We ran HSEsol+SOC on In4N3Sb in No. 156 and found that its atomic volume is 19.1 Å³/atom.
When Mg3Pd2Cu in P4/mmm is calculated with r²SCAN, the resistivity ρ at 300 K is 5.8 micro-ohm cm.
When SrSn2Bi in P4/mmm is calculated with PET-MAD-S 1.6 (machine-learned potential), the ΔH_f is -0.41 eV per atom.
We ran r²SCAN on Ti2ZnIn in No. 123 and found that its density ρ is 6.713 g/cc, its average nearest-neighbor distance is 2.867 Å, its lattice constant a is 4.054 Å, its lattice parameter c is 4.153 Å and its avg. NN distance at the In site (12 neighbors) is 2.890 Å.
We ran PBEsol on ZrCu3S4 in P-43m and found that its minimum optical phonon frequency ω_min at the Γ point (imaginary modes negative) is 79.55 1/cm, its λ is 0.470 and its electron mean free path λ (300 K) is 2.245 nm.
When Ti6O in No. 162 is calculated with WC (remark: doubtful: it includes the strain energy of another functional's geometry), the ΔH_f is -0.85 eV per atom.
When Li2SnF6 (lithium hexafluorostannate) in No. 162 is calculated with r2SCAN+D3(BJ)-ATM (remark: without LO-TO splitting), the highest Γ-point phonon frequency is 576 1/cm.
When CdSiF6 in R-3 is calculated with r2SCAN+D3(BJ)-ATM, the m_e* is 0.60 m₀.
When Mo2W7 in P-3m1 is calculated with r²SCAN, the resistivity ρ at 300 K is 6.1 micro-ohm cm.
We ran HSE06 on AlNbO4 (aluminum orthoniobate) in No. 216 and found that its atomic volume is 23.4 Å³/atom.
We ran optB88-vdW on elpasolite caesium lithium yttrium chloride in No. 225 and found that its calculated direct gap E_g,dir is 4.860 eV. When it is measured, the band gap is 7.5 eV (estimate from optical spectroscopy).
When Ba2Sc2O5 in No. 123 is calculated with r²SCAN, the lattice constant a is 4.143 Å, the lattice parameter c is 8.226 Å, the density ρ is 5.227 g/cc and the average nearest-neighbor distance is 2.219 Å.